{"compound": "GeCSi14", "space_group": "Pm", "method": "MACE-MPA-0 (machine-learned potential)", "volume per atom [Å3/atom]": 19.3}
{"compound": "Ge7Si5", "space_group": "P3m1, #156", "system": "P substitutional on Si (site 5 of 5), doped with 20% phosphorus", "method": "r2SCAN", "cell parameter a [Å]": 3.945, "lattice constant c [Å]": 19.19, "average distance from the dopant site to its 4 nearest neighbors [Å]": 2.389, "relative change in mean atomic volume [%]": 0.106}
{"compound": "Ru2IrAg(110) surface", "space_group": "Pmmm, #47", "system": "6.7 Å slab", "method": "PET-OMAD-S (machine-learned potential)", "specific surface energy [J/m^2]": 2.04}
{"compound": "InGa2As3(11-20) surface", "space_group": "P3m1, #156", "system": "4.1 Å slab", "method": "PBEsol", "IP [eV]": 5.23}
{"compound": "Ni4Bi3AsP4", "space_group": "P1, #1", "method": "AM05", "remark": "doubtful: it includes the strain energy of another functional's geometry", "enthalpy of formation [eV atom⁻¹]": -0.16}
{"compound": "sphalerite-type cadmium telluride", "measured": "volume 34.01 Å³/atom (diffraction)", "method": "PET-OMat-S (machine-learned potential)", "volume per atom [Å3/atom]": 36.4}
{"compound": "L10 AuCu", "space_group": "P4/mmm", "measured": "a = 2.8, c = 3.67 Å (X-ray diffraction); AuCu (tetra-auricupride, P4/mmm): density 15.03 g/cm³", "method": "PBEsol", "cell parameter a [Å]": 2.845, "lattice constant c [Å]": 3.565, "density [g/cm3]": 14.99, "mean nearest-neighbour distance [Å]": 2.688, "shortest interatomic distance [Å]": 2.688}
{"compound": "GaScAl2O6", "space_group": "R3, #146", "system": "Ge substitutional on Sc, 1 out of 4", "method": "PBEsol", "net spin magnetic moment per cell [μ_B]": 0.977, "largest on-site spin moment [μ_B]": 0.307}
{"compound": "Ce2BiO2(101) surface", "space_group": "I4/mmm, #139", "system": "7.6 Å slab", "method": "PBEsol", "magnetization M [Bohr magnetons per atom]": 0.23}
{"compound": "Sc6FeSb2", "space_group": "P-62m, #189", "method": "PBE", "enthalpy of formation [eV atom⁻¹]": -0.58}
{"compound": "Ti3WAl8", "space_group": "Amm2", "system": "V substituting for Ti (site 2 of 3), 1 in 9", "method": "PBEsol", "electronic density of states near the Fermi level (within about 0.4 eV) [states/eV per atom]": 0.536}
{"compound": "Ti2GaSi", "system": "film with its surfaces parallel to the (010) planes, film thickness ~10 Å, plane indexed on the ordered lattice, Al replacing the outermost Ga atoms", "method": "PBE", "work function [eV]": 4.25}
{"compound": "Cd6SSe5", "space_group": "Cm, #8", "system": "Te substitutional on Se (site 4 of 5), 1 out of 15", "method": "PBE", "cell parameter a [Å]": 16.16, "unit-cell parameter b [Å]": 4.372, "lattice constant c [Å]": 10.41, "average distance from the dopant site to its 4 nearest neighbors [Å]": 2.824, "relative change in mean atomic volume [%]": 1.173}
{"compound": "LaAgO2(11-20) surface", "space_group": "R-3m, #166", "system": "5.8 Å slab", "method": "PBE", "specific surface energy [J/m^2]": 0.70}
{"compound": "Cu5NiAl2", "space_group": "Pn-3m", "method": "EAM (force field)", "shear modulus (VRH average) [GPa]": 26.38, "polycrystalline Young's modulus (Hill) [GPa]": 73.52, "frequency of the highest optical mode at Γ in the computed cell [cm⁻¹]": 300.2, "excess enthalpy over a mechanical mixture of Fm-3m Cu3Al and Fm-3m Ni3Al [meV atom⁻¹]": 6.139}
{"compound": "TlAs", "space_group": "F-43m", "system": "(110) surface, 11.2 Å film", "method": "PBEsol", "remark": "doubtful: it includes the strain energy of another functional's geometry", "specific surface energy [J/m^2]": 0.40}